Calculated properties

[DFT (LDA)] tetragonal cesium platinum hydride Cs2PtH2 (I4/mmm, no. 139): atomic volume = 23 Å^3/atom
[DFT-r2SCAN] tetragonal intermetallic Ag2Au (I4/mmm, no. 139), +2% equibiaxial strain in (001): strain perpendicular to the (001) plane = -3.265 %
[r2SCAN+SOC] Al2Pd3Zn (P4/mmm), on the lattice of Mg2Pd3Zn: D(E) averaged from about 0.2 eV below to about 0.2 eV above EF = 0.408 states/eV per atom
[PET-OMat-S (machine-learned potential)] NbRu2In (Fm-3m): formation energy = -0.2 eV/atom
[MACE-MPA-0 (machine-learned potential)] HfScAu8Zn2 (P-1), at 3 GPa (remark: without LO-TO splitting): highest optical phonon frequency at Γ = 228 cm⁻¹
[DD-RSH-CAM] cubic beryllium oxide BeO (F-43m, no. 216), +1% equibiaxial strain in (110): theoretical E_gap = 10.8 eV [observed: unstrained BeO (P63mc): band gap = 10.4 eV]
[Stillinger-Weber (force field)] rhombohedral Cd3ZnS2Te2 (R3m, no. 160): atomic volume = 28 Å^3/atom
[DFT-HSE06] rhombohedral magnesium mercury oxide MgHgO2 (R-3m, no. 166), under uniaxial strain of -1% in the [1-100] direction: theoretical Eg^dir = 3.690 eV, strain energy per atom = 0.629 meV/atom, tension-positive uniaxial stress = -1.319 GPa
[DFT-HSE06] In2Ga4AlN7 (Imm2): theoretical Eg^dir = 1.938 eV
[PBEsol+D3] Sr2ZnSbBi (Cmc21) (remark: doubtful: it includes the strain energy of another functional's geometry): formation energy = -0.8 eV/atom
[DFT-r2SCAN] SrIn2O4 (P21/m): static dielectric constant = 12 [observed: SrIn2O4 (Pnma): static permittivity = 12.3 (polycrystal, 96.5% dense, microwave dielectric measurement)]
[DFT-r2SCAN] monoclinic cesium rubidium bismuth sulfide CsRbBi2S4 (C2, no. 5), [100]–[010] shear strain: +1.2%: lowest zone-center optical phonon frequency (negative if imaginary) = 31.26 cm⁻¹